DFT results

## Sc₄SiTe₃ in Pm3̄m
DFT (r2SCAN) results
Poisson's ratio (Voigt–Reuss–Hill average): 0.252
polycrystalline longitudinal elastic wave velocity v_l: 5.071 km/s
aggregate shear-wave velocity V_S: 2.920 km/s
Debye temperature (elastic): 333.4 K

## MoCr4In in F-43m
hybrid DFT (HSE06) results
Poisson's ratio (Voigt–Reuss–Hill average): 0.313
polycrystalline longitudinal elastic wave velocity v_l: 6.577 km/s
aggregate shear-wave velocity V_S: 3.430 km/s
Debye temperature (elastic): 483.9 K

## HfSb in P2₁3
DFT-PBEsol results
Poisson's ratio (Voigt–Reuss–Hill average): 0.273
polycrystalline longitudinal elastic wave velocity v_l: 4.236 km/s
aggregate shear-wave velocity V_S: 2.369 km/s
Debye temperature (elastic): 282.3 K

## LiAg₂ in Fd3̄m
DFT-PBEsol results
Poisson's ratio (Voigt–Reuss–Hill average): 0.314
polycrystalline longitudinal elastic wave velocity v_l: 3.971 km/s
aggregate shear-wave velocity V_S: 2.068 km/s
Debye temperature (elastic): 259.6 K

## Mo3Fe in Pm-3n, on the lattice of V3Fe
DFT (r2SCAN) results
Poisson's ratio (Voigt–Reuss–Hill average): 0.337
polycrystalline longitudinal elastic wave velocity v_l: 7.960 km/s
aggregate shear-wave velocity V_S: 3.951 km/s
Debye temperature (elastic): 572.2 K

## C₁₀Br₂₂ in P1̄
r2SCAN+D3(BJ) results
Poisson's ratio (Voigt–Reuss–Hill average): 0.297

## Hf₃Al in Pm3̄n
DFT (r2SCAN) results
Poisson's ratio (Voigt–Reuss–Hill average): 0.265
polycrystalline longitudinal elastic wave velocity v_l: 4.140 km/s
aggregate shear-wave velocity V_S: 2.341 km/s
Debye temperature (elastic): 283.3 K

## Pd₂NiIn in P4/mmm, using the Pd₂AuIn cell parameters
DFT (r2SCAN) results
Poisson's ratio (Voigt–Reuss–Hill average): 0.313
polycrystalline longitudinal elastic wave velocity v_l: 3.528 km/s
aggregate shear-wave velocity V_S: 1.842 km/s
Debye temperature (elastic): 240.4 K

## Ba₂UNiO₆ in Fm3̄m
DFT-PBEsol results
Poisson's ratio (Voigt–Reuss–Hill average): 0.310
polycrystalline longitudinal elastic wave velocity v_l: 5.086 km/s
aggregate shear-wave velocity V_S: 2.667 km/s
Debye temperature (elastic): 368.2 K

## Sn3SeTe2 in P-3m1
r2SCAN+rVV10 results
Poisson's ratio (Voigt–Reuss–Hill average): 0.238
polycrystalline longitudinal elastic wave velocity v_l: 3.779 km/s
aggregate shear-wave velocity V_S: 2.216 km/s
Debye temperature (elastic): 235.2 K

## Cr₇Ge in Pm3̄
hybrid DFT (HSE06) results
Poisson's ratio (Voigt–Reuss–Hill average): 0.317
polycrystalline longitudinal elastic wave velocity v_l: 7.311 km/s
aggregate shear-wave velocity V_S: 3.783 km/s
Debye temperature (elastic): 559.8 K

## Ti3Ge in Pm-3n
DFT-PBEsol results
Poisson's ratio (Voigt–Reuss–Hill average): 0.309
polycrystalline longitudinal elastic wave velocity v_l: 6.080 km/s
aggregate shear-wave velocity V_S: 3.196 km/s
Debye temperature (elastic): 426.9 K

## Kr in Fm3̄m
rVV10 results
Poisson's ratio (Voigt–Reuss–Hill average): 0.285

## InCoS₂ in R3̄m, using the AuCoS₂ cell parameters
DFT (LDA) results
Poisson's ratio (Voigt–Reuss–Hill average): 0.390

## KOsO₃ in Pm3̄m
hybrid DFT (HSE06) results
Poisson's ratio (Voigt–Reuss–Hill average): 0.297
polycrystalline longitudinal elastic wave velocity v_l: 6.811 km/s
aggregate shear-wave velocity V_S: 3.659 km/s
Debye temperature (elastic): 538.1 K

## ScMnGe in P4/nmm
DFT (r2SCAN) results
Poisson's ratio (Voigt–Reuss–Hill average): 0.203
polycrystalline longitudinal elastic wave velocity v_l: 5.852 km/s
aggregate shear-wave velocity V_S: 3.573 km/s
Debye temperature (elastic): 449.4 K

## SC16 AlAs, using the GaAs cell parameters
DFT (r2SCAN) results
Poisson's ratio (Voigt–Reuss–Hill average): 0.223
polycrystalline longitudinal elastic wave velocity v_l: 5.949 km/s
aggregate shear-wave velocity V_S: 3.552 km/s
Debye temperature (elastic): 423.6 K
measured: unstrained AlAs (F-43m): longitudinal speed of sound 5.7 km/s (approximate, derived from GaAs/AlAs superlattice line frequencies with elastic model, along growth axis, Raman folded acoustic phonons); unstrained AlAs (sphalerite, F-43m): Debye temperature 400 K; unstrained AlAs (zincblende, F-43m): Poisson's ratio 0.26

## CaP₂GeO₆ in R3̄
DFT (r2SCAN) results
Poisson's ratio (Voigt–Reuss–Hill average): 0.354
polycrystalline longitudinal elastic wave velocity v_l: 5.437 km/s
aggregate shear-wave velocity V_S: 2.586 km/s
Debye temperature (elastic): 362.0 K

## RbCl in Fm3̄m, using the KCl cell parameters
vdW-DF2 results
Poisson's ratio (Voigt–Reuss–Hill average): 0.366
measured: unstrained RbCl (Fm-3m): Poisson's ratio 0.268 (298.15 K)

## KTaN₂ in Fd3̄m
DFT-PBEsol results
Poisson's ratio (Voigt–Reuss–Hill average): 0.389
polycrystalline longitudinal elastic wave velocity v_l: 5.392 km/s
aggregate shear-wave velocity V_S: 2.295 km/s
Debye temperature (elastic): 277.6 K

## TaInF₃ in Pm3̄m
MACE-MPA-0 (machine-learned potential) results
Poisson's ratio (Voigt–Reuss–Hill average): 0.440

## Na6PO5Br in F-43m
DFT-PBEsol results
Poisson's ratio (Voigt–Reuss–Hill average): 0.337
polycrystalline longitudinal elastic wave velocity v_l: 4.918 km/s
aggregate shear-wave velocity V_S: 2.438 km/s
Debye temperature (elastic): 323.1 K

## Zr3Pd in Pm-3n
hybrid DFT (HSE06) results
Poisson's ratio (Voigt–Reuss–Hill average): 0.408
polycrystalline longitudinal elastic wave velocity v_l: 4.443 km/s
aggregate shear-wave velocity V_S: 1.751 km/s
Debye temperature (elastic): 216.1 K

## Sb in C2/m
HSE06+D3(BJ) results
remark: doubtful
Poisson's ratio (Voigt–Reuss–Hill average): 0.244
measured: Sb (α-As type, R-3m): Poisson's ratio 0.25